{"formula": "corundum-type In2O3", "sg": "R-3c, rhombohedral", "case": "ε_biax = +2% in the (0001) plane", "xc": "DFT (PBE)", "V/N [A^3/atom]": 13.5, "experiment": "unstrained In2O3 (R-3c): volume 12.61 Å³/atom (diffraction)"}
{"formula": "Ge2Si2VW", "sg": "P4/mmm, tetragonal", "xc": "SevenNet-0 (machine-learned potential)", "V/N [A^3/atom]": 14.1}
{"formula": "PS3Si", "sg": "Pc, monoclinic", "xc": "r²SCAN+rVV10", "V/N [A^3/atom]": 23.3}
{"formula": "Al4Ni15Ti", "sg": "P4/mmm, tetragonal", "case": "ε_biax = -0.75% in the (110) plane", "xc": "PET-OMat-S (machine-learned potential)", "V/N [A^3/atom]": 11.2}
{"formula": "Si7Sn5", "sg": "Cm, monoclinic", "xc": "PET-OMAD-S (machine-learned potential)", "V/N [A^3/atom]": 25.4}
{"formula": "C3Ge2Si5", "sg": "Imm2, orthorhombic", "xc": "r2SCAN meta-GGA", "remark": "doubtful: it relaxed to a cell whose proportions differ from the given one's by over 8%", "V/N [A^3/atom]": 13.8}
{"formula": "HfMgO6PbTi", "sg": "Amm2, orthorhombic", "case": "pressure: 6 GPa", "xc": "DFT (PBEsol)", "V/N [A^3/atom]": 12.8}
{"formula": "GeHf5N8", "sg": "Pm, monoclinic", "xc": "MACE-MPA-0 (machine-learned potential)", "V/N [A^3/atom]": 15.3}
{"formula": "ordered Mg0.75Cd0.25O", "sg": "Pm-3m, cubic", "case": "ε_biax = -2% in the (001) plane", "xc": "BLYP", "V/N [A^3/atom]": 11.1}
{"formula": "ordered AlSe0.5S0.5", "sg": "R3m, rhombohedral", "xc": "PBE+D3(BJ)", "V/N [A^3/atom]": 23.0}
{"formula": "ordered NbW0.5Mo0.5Se4", "sg": "Pmm2, orthorhombic", "xc": "rev-vdW-DF2", "V/N [A^3/atom]": 21.2}
{"formula": "CaLa2Cu2O6", "sg": "I4/mmm", "xc": "PBE+D3", "V/N [A^3/atom]": 12.8}
{"formula": "YScTa2O8", "sg": "C2", "xc": "MACE-MPA-0 (machine-learned potential)", "V/N [A^3/atom]": 12.0}
{"formula": "MoN2Ti", "sg": "P3m1, trigonal", "case": "ε_biax = -2% in the (0001) plane", "xc": "DFT (PBE)", "V/N [A^3/atom]": 9.7}
{"formula": "PbGeSSe", "sg": "R3m", "xc": "vdW-DF-cx", "V/N [A^3/atom]": 24.5}
{"formula": "Heusler Co2MnSi", "xc": "DFT-LDA", "V/N [A^3/atom]": 10.5, "experiment": "volume 11.09 Å³/atom (diffraction)"}
{"formula": "zinc-blende Si0.5Ge0.5", "sg": "F-43m, cubic", "xc": "DFT-LDA", "V/N [A^3/atom]": 20.9}
{"formula": "Fe4Co3Ni", "sg": "P4/mmm", "xc": "DFT (PBE)", "V/N [A^3/atom]": 11.5}
{"formula": "ordered Zr0.25Ti0.75O2", "sg": "P-4m2, tetragonal", "case": "-0.75% uniaxial deformation along [110]", "xc": "DFT (PBEsol)", "V/N [A^3/atom]": 12.0}
{"formula": "cubic CsGeI3", "sg": "Pm-3m", "xc": "DFT (PBEsol)", "V/N [A^3/atom]": 39.7, "experiment": "CsGeI3 (R3m): volume 42.79 Å³/atom (293 K, diffraction)"}
{"formula": "BaK2S2", "sg": "P-3m1, trigonal", "xc": "DFT (PBEsol)", "V/N [A^3/atom]": 31.7}
{"formula": "SnSiO4", "sg": "I41/amd", "xc": "MACE-MPA-0 (machine-learned potential)", "V/N [A^3/atom]": 11.0}
{"formula": "zinc-blende AlAs", "sg": "F-43m", "xc": "PBE+D4", "V/N [A^3/atom]": 22.8, "experiment": "volume 22.67 Å³/atom (diffraction)"}
{"formula": "Ta3Co8Al", "sg": "C2/m", "case": "at 1.5 GPa", "xc": "DFT (PBEsol)", "V/N [A^3/atom]": 11.7}